- SrMg (Pm-3m): r2SCAN meta-GGA (remark: doubtful) Poisson's ratio (Hill average) 0.239
- SnPbS3 (Pm-3m), at p = 12 GPa: DFT (PBEsol) Poisson's ratio (Hill average) 0.325, longitudinal speed of sound in a polycrystal 5.170 km/s, transverse speed of sound in a polycrystal 2.635 km/s, elastic Debye temperature 317.4 K
- cubic Li2S: r2SCAN meta-GGA Poisson's ratio (Hill average) 0.175, longitudinal speed of sound in a polycrystal 7.325 km/s, transverse speed of sound in a polycrystal 4.596 km/s, elastic Debye temperature 603.7 K
- NbN (Fm-3m), on the lattice of HfN: r2SCAN meta-GGA Poisson's ratio (Hill average) 0.309, longitudinal speed of sound in a polycrystal 6.869 km/s, transverse speed of sound in a polycrystal 3.608 km/s, elastic Debye temperature 531.0 K; vs lab value: unstrained NbN (Fm-3m): Poisson's ratio = 0.26 (sound velocity), Debye temperature = 363 K (calorimetric, heat capacity); unstrained NbN (hexagonal epsilon-NbN, P63/mmc): longitudinal speed of sound = 8.77 km/s (ceramic, 300 K, ultrasonic interferometry), transverse speed of sound = 4.91 km/s (ceramic, 300 K, ultrasonic interferometry)
- ZnSn3S4 (Pm-3m): DFT-LDA Poisson's ratio (Hill average) 0.296, longitudinal speed of sound in a polycrystal 4.562 km/s, transverse speed of sound in a polycrystal 2.457 km/s, elastic Debye temperature 294.9 K
- Cd2CuV (P4/mmm), using the VCuGa2 cell parameters: PET-OMat-S (machine-learned potential) Poisson's ratio (Hill average) 0.375, longitudinal speed of sound in a polycrystal 6.195 km/s, transverse speed of sound in a polycrystal 2.767 km/s, elastic Debye temperature 388.3 K
- cubic perovskite SnCsCl3: r2SCAN meta-GGA Poisson's ratio (Hill average) 0.312, longitudinal speed of sound in a polycrystal 3.440 km/s, transverse speed of sound in a polycrystal 1.797 km/s, elastic Debye temperature 184.0 K
- SrSiS3 (Pm-3m): vdW-DF2 Poisson's ratio (Hill average) 0.261, longitudinal speed of sound in a polycrystal 5.528 km/s, transverse speed of sound in a polycrystal 3.145 km/s, elastic Debye temperature 366.7 K